Cd2Zn3S2Te3 in R3m was studied in MACE-MPA-0 (machine-learned potential) (remark: without LO-TO splitting), where its highest optical phonon frequency at Γ equals 274 1/cm.

cubic boron arsenide in F-43m (-1.5% uniaxial deformation along [001]) was studied in GFN1-xTB (tight binding) (remark: without LO-TO splitting), where its highest optical phonon frequency at Γ equals 710 1/cm. Measurements on unstrained BAs (zinc blende, F-43m) find a highest zone-centre phonon of 698 cm⁻¹ (single crystal, 294 K, Raman spectroscopy).